Compound; Space group; System; Theory; Remark; Result; lab value
rhombohedral Ba1 O8 Se2 Tl2; R-3m; strained +3.6% in shear between [0001] and [11-20]; DFT (r2SCAN); -; calculated band gap 4.12 eV; -
monoclinic Au1 Cd1 S2 Tl1; P2/c; -; PET-MAD-S 1.6 (machine-learned potential); -; lowest optical phonon at the zone centre (negative if imaginary) 29.95 cm⁻¹; -
L10 NiFe; P4/mmm; -; hybrid DFT (HSE06); doubtful: it includes the strain energy of another functional's geometry; energy relative to the P42/mmc structure 2.20 meV/atom; -
Ta4Cr3; I4/mmm; -; PET-OMat-S (machine-learned potential); -; "elastic constant C44 43.92 GPa; Poisson's ratio (Hill average) 0.370; longitudinal speed of sound in a polycrystal 4.616 km/s; transverse speed of sound in a polycrystal 2.100 km/s; elastic Debye temperature 283.6 K"; -
AuInSb; I4mm; -; HSE03; -; calculated band gap 0.00 eV; -
triclinic C₁₀H₆S₂; P-1; pressurized to 1 GPa; HSE06+D3; -; "longest distance from S to its first shell of neighbours 1.726 Å; change in volume -7.607 %"; -
monoclinic Cd4 S3 Te3 Zn2; Cm; -1% (001) biaxial strain; DFT (PBEsol); -; volume 26.5 Å³ per atom; -
tetragonal As2 Ba1 Mn2 O1; P4/mmm; uud spin arrangement; MS-B86bl; -; net magnetic moment 0.40 μB per atom; -
monoclinic Pd1 Pt4; C2/m; uniaxial strain ε = -1% along [010]; DFT (PBEsol); -; volume 14.9 Å³ per atom; -
orthorhombic N1 O2 Pb1 Ta1; Imma; -; hybrid DFT (HSE06); -; formation energy -1.63 eV per atom; -
tetragonal Co1 Gd1 Pb5; P4/mmm; +2% biaxial (001) strain at constant perpendicular cell length; hybrid DFT (HSE06); doubtful; spin polarisation near the Fermi level -7.19 %; -
cubic Ga4 Mn1; Im-3m; strained +1.5% in shear between [110] and [001]; HISS; not the ground state; calculated band gap 0.00 eV; unstrained Ga4 Mn1 (Im-3m): band gap 0 eV (a metal, no gap)
Cs3AsO4; Imm2; -; MACE-MPA-0+D3(BJ) (machine-learned potential); -; formation energy -1.86 eV per atom; Cs3AsO4 (phase not stated): formation enthalpy -1668.5 kJ/mol (298.15 K)
tetragonal Al4 Cu1 Ti5; P4/mmm; -; DFT (PBEsol); -; formation energy -0.35 eV per atom; -
rhombohedral Mg3 S1 Te6 Zn4; R3m; -; hybrid DFT (HSE06); -; calculated band gap 2.32 eV; -
rhombohedral Al1 Hf3 Ru4; R-3m; -; DFT (PBEsol); -; formation energy -0.75 eV per atom; -
MnP-type ruthenium monophosphide; -; pressurized to 8 GPa; optB88-vdW; -; density of states within about 0.2 eV of the Fermi level 0.528 states/eV per atom; -
hexagonal Ga1 In1 Te3; P6₃/mmc; -; DFT (PBEsol); -; volume 31.5 Å³ per atom; -
Mn8Sn; I4/mmm; +1% uniaxial strain along [001]; hybrid DFT (HSE06); -; calculated band gap 0.00 eV; -
monoclinic Nb2 Se3; P2₁/m; strained +3% in shear between [001] and [010]; HISS; -; "density of states within about 0.2 eV of the Fermi level 0.242 states/eV per atom; energy relative to the unstrained cell 3.151 meV/atom; shear stress 1.620 GPa"; -
tetragonal Ag1 Al1 Se4 Ti1; I-4; -; DFT (PBEsol); -; formation energy -0.67 eV per atom; -
trigonal Ag2 As2 Ba1 Ca1; P-3m1; uniaxial strain ε = -0.75% along [11-20]; hybrid DFT (HSE06); -; mean transverse strain 0.215 %; -
tetragonal In1 Ni2 Ti1; P4/mmm; -; BEEF-vdW; -; formation energy -0.32 eV per atom; In1 Ni2 Ti1 (Fm-3m): formation enthalpy -114 kJ/mol (298 K, direct reaction calorimetry)
triclinic Ca2 La1 O6 Ru1; P-1; -; PBEsol+SOC; -; "largest spin moment on one atom 1.959 μB; largest orbital moment on one atom, in size 0.030 μB"; -